DFT results

- NbHfC (space group Fmmm): HSE06 hybrid DFT formation energy from the elements -0.21 eV/atom
- 3R-WSe$_{2}$: r2SCAN+D3(BJ) volume 20.6 Å³ per atom; vs expt.: WSe2 (P63/mmc): volume 20.15 Å³/atom (diffraction)
- NbScS$_{4}$ (space group C2/m): MACE-MPA-0 (machine-learned potential) formation energy from the elements -1.13 eV/atom
- RuO$_{4}$ (space group I$\bar{4}$2m), at 6 GPa: DFT-LDA volume 11.5 Å³ per atom
- gamma-GaSe, +2% uniaxial strain along [1-100]: HSE06+D3 calculated E$_{g}$ (direct) 1.679 eV, total energy per atom referenced to zero strain 2.167 meV per atom, uniaxial normal stress (compression negative) 1.776 GPa; vs expt.: unstrained GaSe (R3m): band gap 2.0 eV
- infinite-layer CuCaO$_{2}$: r2SCAN meta-GGA volume 11.6 Å³ per atom
- CdZnAg$_{2}$Au$_{4}$ (space group I4/mmm), +2% uniaxial strain along [110]: HSE03 calculated band gap 0.00 eV
- NaScMnCl6 (space group P312): DFT (PBEsol) wavenumber of the lowest-lying optical phonon at the Brillouin zone centre (negative if imaginary) 66.61 cm-1